Y<sub>13</sub>In<sub>2</sub> (space group P-1) by DFT-r2SCAN → V/N 32 Å3/atom
Pt<sub>2</sub>GeBi<sub>3</sub> (space group Pm) by r2SCAN+rVV10 → V/N 24 Å3/atom
SbF<sub>3</sub> (space group R-3) by r2SCAN+rVV10 → V/N 20 Å3/atom [measured: SbF3 (Ama2): volume = 16.76 Å³/atom (diffraction)]
BaSnO<sub>3</sub> (space group R-3) by DFT-r2SCAN → V/N 16 Å3/atom [measured: BaSnO3 (Pm-3m): volume = 13.87 Å³/atom (diffraction)]